Relaxed structures from a DFT study of interstitial K in HfO2 (Pca21)

They can include metastable forms and reference structures, such as a clean host or a free molecule. Learned potentials proposed many of the starting structures, and made any amorphous part.

A periodic cell (Hf32KO64, charge -4, net moment 1 μB), relaxed in HSE06 with forces of up to 0.15 eV/Å left:
97
Lattice="10.4923 0 0 5.2462 -10.0601 0 5.2462 0 -10.1175" pbc="T T T"
Hf 13.196 -6.255 -10.062
Hf 7.888 -1.365 -9.959
Hf 15.969 -3.329 -9.505
O 14.545 -9.923 -8.857
O 19.782 -9.886 -8.889
O 11.849 -5.216 -8.878
O 17.104 -5.181 -8.902
O 9.255 -4.828 -8.914
O 14.477 -4.847 -8.911
O 11.953 -0.251 -8.827
O 6.695 -0.063 -8.823
O 11.223 -7.853 -8.378
O 14.007 -2.298 -8.447
O 8.564 -7.168 -8.28
O 11.222 -2.859 -8.338
O 16.426 -7.948 -8.179
O 13.792 -7.147 -8.184
O 8.581 -2.138 -8.142
Hf 12.976 -3.91 -7.653
Hf 13.036 -8.889 -7.606
Hf 18.212 -8.876 -7.608
Hf 10.322 -6.201 -7.65
Hf 15.581 -6.194 -7.632
Hf 5.193 -1.2 -7.575
Hf 10.375 -1.154 -7.584
Hf 7.697 -3.882 -7.537
O 5.712 -3.248 -7.404
O 9.115 -9.886 -6.376
O 11.734 -5.253 -6.383
O 9.168 -4.864 -6.409
O 14.398 -9.846 -6.339
O 6.575 -5.362 -6.324
O 14.321 -4.873 -6.336
O 6.566 -0.25 -6.302
O 11.743 -0.182 -6.318
O 12.471 -2.807 -5.967
O 12.448 -7.924 -5.894
O 9.813 -7.235 -5.877
O 9.822 -2.133 -5.797
O 7.235 -7.927 -5.743
O 15.057 -7.164 -5.732
O 7.317 -2.957 -5.557
O 4.565 -2.067 -5.609
Hf 5.45 -3.848 -5.199
Hf 10.709 -8.902 -5.132
Hf 15.958 -8.838 -5.086
Hf 8.139 -6.192 -5.07
Hf 10.712 -3.842 -5.147
Hf 13.282 -1.179 -5.069
Hf 13.239 -6.264 -5.016
Hf 8.106 -1.173 -5.013
O 9.209 -4.698 -3.953
O 14.568 -9.874 -3.873
O 12.066 -4.921 -3.948
O 9.321 -9.862 -3.829
O 6.647 -5.308 -3.823
O 14.614 -4.853 -3.841
O 6.639 -0.153 -3.761
O 11.957 -0.112 -3.809
O 11.441 -7.628 -3.669
O 11.307 -2.582 -3.549
O 8.684 -7.344 -3.333
O 5.974 -7.915 -3.226
O 13.85 -7.217 -3.213
O 5.914 -2.886 -3.23
O 3.354 -2.133 -3.247
O 8.59 -2.149 -3.171
Hf 5.089 -6.231 -2.563
Hf 7.59 -3.924 -2.606
Hf 13.122 -3.858 -2.596
Hf 10.338 -1.042 -2.6
Hf 7.736 -8.953 -2.517
Hf 5.07 -1.133 -2.524
Hf 12.759 -8.814 -2.417
Hf 10.341 -6.811 -2.191
K 10.389 -3.994 -1.99
O 11.937 -5.7 -1.498
O 8.728 -5.393 -1.533
O 9.038 -9.97 -1.257
O 14.34 -9.807 -1.328
O 6.331 -5.196 -1.285
O 3.859 -4.829 -1.298
O 1.194 -0.204 -1.258
O 6.545 -0.399 -1.227
O 7.17 -7.916 -0.763
O 12.323 -2.982 -0.848
O 9.805 -2.075 -0.787
O 4.56 -7.176 -0.701
O 7.241 -2.962 -0.705
O 4.477 -2.213 -0.698
O 12.548 -8.067 -0.448
O 9.778 -7.249 -0.293
Hf 8.105 -1.179 -0.056
Hf 10.701 -9.011 -0.03
Hf 5.401 -8.893 -0.016
Hf 13.272 -6.187 -0.029
Hf 5.407 -3.846 -0.03

A periodic cell (Hf32KO64, charge -5), relaxed in HSE06 with forces of up to 0.25 eV/Å left:
97
Lattice="10.4923 0 0 5.2462 -10.0601 0 5.2462 0 -10.1175" pbc="T T T"
Hf 13.199 -6.26 -10.06
Hf 7.837 -1.491 -9.832
Hf 15.997 -3.33 -9.506
O 14.546 -9.923 -8.851
O 19.78 -9.877 -8.89
O 11.848 -5.213 -8.886
O 17.093 -5.225 -8.903
O 14.472 -4.853 -8.918
O 9.261 -4.833 -8.923
O 11.957 -0.254 -8.827
O 6.692 -0.076 -8.811
O 11.232 -7.852 -8.383
O 13.991 -2.291 -8.439
O 8.572 -7.167 -8.275
O 11.212 -2.86 -8.337
O 16.42 -7.954 -8.168
O 13.796 -7.152 -8.183
O 8.609 -2.099 -8.014
Hf 10.324 -6.197 -7.652
Hf 12.978 -3.904 -7.665
Hf 13.043 -8.898 -7.611
Hf 18.213 -8.87 -7.615
Hf 15.586 -6.186 -7.638
Hf 7.671 -3.859 -7.565
Hf 5.194 -1.211 -7.586
Hf 10.391 -1.142 -7.571
O 5.685 -3.262 -7.402
O 9.114 -9.876 -6.381
O 11.748 -5.258 -6.389
O 9.19 -4.856 -6.416
O 14.413 -9.826 -6.331
O 6.58 -5.36 -6.324
O 14.322 -4.87 -6.341
O 6.578 -0.248 -6.301
O 11.758 -0.173 -6.312
O 12.478 -2.804 -5.972
O 12.456 -7.922 -5.896
O 9.821 -7.236 -5.878
O 9.855 -2.11 -5.756
O 7.241 -7.917 -5.745
O 15.065 -7.157 -5.723
O 7.312 -2.95 -5.553
O 4.572 -2.065 -5.605
Hf 5.455 -3.844 -5.203
Hf 10.715 -3.842 -5.154
Hf 10.716 -8.908 -5.141
Hf 15.966 -8.83 -5.08
Hf 8.15 -6.183 -5.079
Hf 13.293 -1.173 -5.078
Hf 13.248 -6.259 -5.027
Hf 8.121 -1.175 -5.018
O 12.064 -4.929 -3.952
O 9.206 -4.694 -3.957
O 14.582 -9.877 -3.87
O 14.614 -4.852 -3.852
O 9.327 -9.861 -3.846
O 6.647 -5.31 -3.827
O 6.647 -0.151 -3.757
O 11.967 -0.115 -3.81
O 11.435 -7.633 -3.678
O 11.304 -2.592 -3.553
O 8.674 -7.353 -3.336
O 3.356 -2.124 -3.255
O 5.969 -7.911 -3.226
O 13.838 -7.217 -3.217
O 5.898 -2.889 -3.221
O 8.578 -2.151 -3.174
Hf 5.079 -6.231 -2.568
Hf 7.578 -3.917 -2.608
Hf 13.106 -3.836 -2.606
Hf 10.345 -1.056 -2.596
Hf 7.736 -8.966 -2.5
Hf 5.059 -1.117 -2.521
Hf 12.747 -8.802 -2.402
Hf 10.335 -6.83 -2.197
K 10.375 -4.008 -1.991
O 11.93 -5.727 -1.51
O 8.708 -5.401 -1.541
O 9.095 -9.914 -1.286
O 14.337 -9.802 -1.332
O 6.314 -5.192 -1.29
O 3.841 -4.823 -1.307
O 1.189 -0.196 -1.263
O 6.551 -0.405 -1.224
O 12.266 -2.96 -0.936
O 7.168 -7.912 -0.762
O 9.794 -2.082 -0.813
O 4.561 -7.18 -0.708
O 7.233 -2.959 -0.707
O 4.444 -2.211 -0.685
O 12.567 -8.082 -0.412
O 9.776 -7.258 -0.297
Hf 8.124 -1.185 -0.057
Hf 10.702 -9.016 -0.034
Hf 5.406 -8.902 -0.022
Hf 13.27 -6.189 -0.027
Hf 5.396 -3.837 -0.037

A periodic cell (Hf32KO64, charge -4, net moment 1 μB), relaxed in DD-RSH-CAM with forces of up to 0.22 eV/Å left:
97
Lattice="10.4923 0 0 5.2462 -10.0601 0 5.2462 0 -10.1175" pbc="T T T"
Hf 13.201 -6.259 -10.057
Hf 7.892 -1.367 -9.953
Hf 15.965 -3.329 -9.502
O 14.553 -9.932 -8.854
O 19.789 -9.895 -8.886
O 11.859 -5.209 -8.877
O 17.113 -5.177 -8.893
O 14.481 -4.856 -8.899
O 9.266 -4.841 -8.912
O 11.959 -0.241 -8.822
O 6.705 -0.057 -8.821
O 14.012 -2.306 -8.453
O 11.23 -7.842 -8.39
O 8.575 -7.181 -8.289
O 11.232 -2.851 -8.35
O 16.435 -7.937 -8.19
O 13.803 -7.16 -8.195
O 8.594 -2.15 -8.157
Hf 13.035 -8.886 -7.598
Hf 18.211 -8.872 -7.602
Hf 10.324 -6.205 -7.644
Hf 15.581 -6.196 -7.623
Hf 12.977 -3.906 -7.646
Hf 5.188 -1.204 -7.566
Hf 10.377 -1.16 -7.58
Hf 7.695 -3.877 -7.531
O 5.713 -3.247 -7.409
O 9.106 -9.893 -6.374
O 11.725 -5.24 -6.382
O 9.157 -4.875 -6.409
O 14.388 -9.857 -6.338
O 6.568 -5.353 -6.316
O 14.316 -4.879 -6.33
O 6.555 -0.24 -6.298
O 11.734 -0.173 -6.313
O 12.46 -2.797 -5.973
O 12.436 -7.911 -5.902
O 9.805 -7.242 -5.881
O 7.227 -7.918 -5.752
O 9.813 -2.142 -5.807
O 15.049 -7.176 -5.742
O 7.311 -2.947 -5.568
O 4.553 -2.076 -5.622
Hf 5.45 -3.842 -5.197
Hf 10.706 -8.896 -5.125
Hf 15.959 -8.836 -5.08
Hf 8.135 -6.193 -5.066
Hf 10.71 -3.837 -5.142
Hf 13.281 -1.181 -5.063
Hf 13.241 -6.265 -5.01
Hf 8.106 -1.177 -5.006
O 9.216 -4.71 -3.952
O 14.581 -9.887 -3.875
O 12.077 -4.912 -3.95
O 9.326 -9.874 -3.828
O 6.654 -5.299 -3.819
O 14.621 -4.862 -3.836
O 6.646 -0.143 -3.757
O 11.965 -0.106 -3.804
O 11.449 -7.62 -3.673
O 11.305 -2.576 -3.554
O 8.693 -7.353 -3.337
O 3.36 -2.143 -3.255
O 5.983 -7.906 -3.24
O 13.855 -7.225 -3.222
O 5.921 -2.879 -3.242
O 8.595 -2.156 -3.18
Hf 5.09 -6.236 -2.557
Hf 7.589 -3.919 -2.6
Hf 13.127 -3.856 -2.588
Hf 10.339 -1.047 -2.592
Hf 7.736 -8.95 -2.509
Hf 5.069 -1.138 -2.518
Hf 12.759 -8.81 -2.409
Hf 10.342 -6.813 -2.19
K 10.393 -3.991 -1.996
O 11.936 -5.693 -1.491
O 8.726 -5.387 -1.526
O 9.03 -9.982 -1.254
O 14.331 -9.818 -1.326
O 6.326 -5.186 -1.287
O 3.855 -4.838 -1.295
O 1.186 -0.189 -1.256
O 6.538 -0.392 -1.22
O 12.316 -2.971 -0.856
O 7.162 -7.905 -0.772
O 9.796 -2.083 -0.792
O 4.553 -7.185 -0.714
O 7.231 -2.953 -0.715
O 4.47 -2.224 -0.71
O 12.542 -8.06 -0.456
O 9.769 -7.256 -0.307
Hf 8.102 -1.184 -0.051
Hf 10.702 -9.005 -0.023
Hf 5.4 -8.888 -0.009
Hf 13.273 -6.192 -0.023
Hf 5.408 -3.845 -0.024

A periodic cell (Hf32KO64, charge -5), relaxed in DD-RSH-CAM:
97
Lattice="10.4923 0 0 5.2462 -10.0601 0 5.2462 0 -10.1175" pbc="T T T"
Hf 13.203 -6.26 -10.054
Hf 7.84 -1.486 -9.832
Hf 16.003 -3.327 -9.505
O 19.784 -9.884 -8.891
O 11.858 -5.207 -8.883
O 17.098 -5.226 -8.892
O 14.477 -4.861 -8.906
O 9.271 -4.848 -8.92
O 14.556 -9.931 -8.848
O 11.96 -0.244 -8.822
O 6.7 -0.069 -8.811
O 11.238 -7.842 -8.395
O 13.99 -2.296 -8.448
O 8.583 -7.176 -8.28
O 11.221 -2.855 -8.346
O 16.429 -7.947 -8.174
O 13.808 -7.164 -8.195
O 8.62 -2.107 -8.026
Hf 12.982 -3.903 -7.657
Hf 13.045 -8.898 -7.605
Hf 18.215 -8.869 -7.609
Hf 10.328 -6.198 -7.644
Hf 15.588 -6.189 -7.628
Hf 7.671 -3.858 -7.56
Hf 5.19 -1.214 -7.584
Hf 10.394 -1.146 -7.567
O 5.689 -3.262 -7.407
O 9.108 -9.882 -6.378
O 11.74 -5.244 -6.388
O 9.179 -4.868 -6.415
O 14.406 -9.836 -6.331
O 6.573 -5.35 -6.316
O 14.318 -4.88 -6.337
O 6.566 -0.238 -6.298
O 11.751 -0.165 -6.308
O 12.469 -2.797 -5.977
O 12.445 -7.911 -5.908
O 9.814 -7.241 -5.881
O 7.232 -7.91 -5.753
O 9.845 -2.119 -5.764
O 15.055 -7.168 -5.731
O 7.304 -2.94 -5.563
O 4.559 -2.072 -5.619
Hf 5.453 -3.84 -5.2
Hf 10.714 -8.904 -5.132
Hf 15.965 -8.831 -5.075
Hf 8.144 -6.184 -5.074
Hf 10.711 -3.84 -5.149
Hf 13.291 -1.172 -5.073
Hf 13.244 -6.262 -5.017
Hf 8.119 -1.175 -5.014
O 12.073 -4.917 -3.954
O 9.213 -4.707 -3.957
O 14.599 -9.896 -3.875
O 9.335 -9.876 -3.844
O 6.654 -5.298 -3.823
O 14.62 -4.862 -3.848
O 6.653 -0.141 -3.752
O 11.975 -0.109 -3.806
O 11.442 -7.627 -3.68
O 11.303 -2.591 -3.555
O 8.684 -7.361 -3.338
O 3.365 -2.135 -3.264
O 5.978 -7.901 -3.239
O 13.848 -7.223 -3.223
O 5.91 -2.882 -3.231
O 8.583 -2.159 -3.186
Hf 5.082 -6.23 -2.563
Hf 7.579 -3.916 -2.602
Hf 13.111 -3.837 -2.599
Hf 10.346 -1.061 -2.587
Hf 7.736 -8.963 -2.495
Hf 5.061 -1.124 -2.514
Hf 12.749 -8.8 -2.398
Hf 10.338 -6.816 -2.204
K 10.376 -4.01 -1.992
O 11.932 -5.726 -1.5
O 8.705 -5.395 -1.531
O 9.093 -9.922 -1.291
O 14.328 -9.814 -1.331
O 6.309 -5.182 -1.292
O 3.836 -4.831 -1.303
O 1.176 -0.176 -1.266
O 6.543 -0.393 -1.219
O 12.262 -2.946 -0.944
O 7.16 -7.902 -0.77
O 9.778 -2.088 -0.816
O 4.553 -7.186 -0.718
O 7.218 -2.949 -0.716
O 4.44 -2.225 -0.692
O 12.562 -8.077 -0.414
O 9.769 -7.261 -0.315
Hf 8.115 -1.184 -0.054
Hf 10.7 -9.01 -0.025
Hf 5.402 -8.897 -0.016
Hf 13.268 -6.191 -0.02
Hf 5.395 -3.842 -0.029
